Computed values

GGA-PBEsol predicts that ordered In0.8Ga0.2P0.6As0.4 (R3m) (biaxially strained by +2.4% in the (0001) plane) has an a of 4.255 Å, a unit-cell edge length c of 50.33 Å, a mass per unit volume of 4.873 g/cc, a mean nearest-neighbour (NN) spacing of 2.539 Å, a min. As–1NN distance of 2.453 Å and a maximum distance from As to its first-shell neighbors of 2.631 Å.
rev-vdW-DF2 gives ordered W0.75Mo0.25SSe (Pmm2) (pressure: 1 GPa) an a of 3.225 Å, a cell length b of 12.53 Å, a unit-cell edge length c of 5.586 Å, a mass per unit volume of 8.030 g/cc, a mean nearest-neighbour (NN) spacing of 2.476 Å and a min. S–1NN distance of 2.418 Å.
GGA-PBE predicts that ordered Sc0.5Al0.5N (C2/m) has an a of 15.85 Å, a cell length b of 3.051 Å, a unit-cell edge length c of 5.322 Å, a mass per unit volume of 4.093 g/cc, a mean nearest-neighbour (NN) spacing of 2.119 Å and an angle between the a and c axes of the conventional cell of 109.1 deg.
GGA-PBEsol gives MoSi4C5 (P3m1) an a of 3.093 Å, a unit-cell edge length c of 13.10 Å, a mass per unit volume of 4.107 g/cc, a mean nearest-neighbour (NN) spacing of 1.901 Å, a min. C–1NN distance of 1.886 Å and a maximum distance from C to its first-shell neighbors of 2.090 Å.
r²SCAN predicts that ZnSbBiO (P4/nmm) (pressure: 3 GPa) has an a of 3.970 Å, a unit-cell edge length c of 9.911 Å, a mass per unit volume of 8.762 g/cc, a mean nearest-neighbour (NN) spacing of 2.533 Å and an avg. NN distance at the Bi site (4 neighbors) of 2.774 Å.
GGA-PBEsol gives BaReO3 (P63mc) (+2% biaxial strain in the (0001) plane) an a of 5.856 Å, a unit-cell edge length c of 5.351 Å, a mass per unit volume of 7.764 g/cc, a mean nearest-neighbour (NN) spacing of 2.154 Å, a min. Re–1NN distance of 2.013 Å and a maximum distance from Re to its first-shell neighbors of 2.030 Å.
GGA-PBEsol predicts that Cd2HgS3 (Imm2) (biaxially strained by -2.25% in the (001) plane) has an a of 4.042 Å, a cell length b of 12.11 Å, a unit-cell edge length c of 6.027 Å, a mass per unit volume of 5.871 g/cc, a mean nearest-neighbour (NN) spacing of 2.516 Å and a min. Cd–1NN distance of 2.512 Å.
GGA-PBEsol gives NbPSe (Immm) (uniaxially strained by +1% along [010]) an a of 3.418 Å, a cell length b of 4.854 Å, a unit-cell edge length c of 12.37 Å, a mass per unit volume of 6.567 g/cc, a mean nearest-neighbour (NN) spacing of 2.522 Å and a min. P–1NN distance of 2.294 Å. As measured, NbPSe (Immm) has a = 3.462, b = 4.821, c = 12.33 Å (diffraction, on the paper's own axes).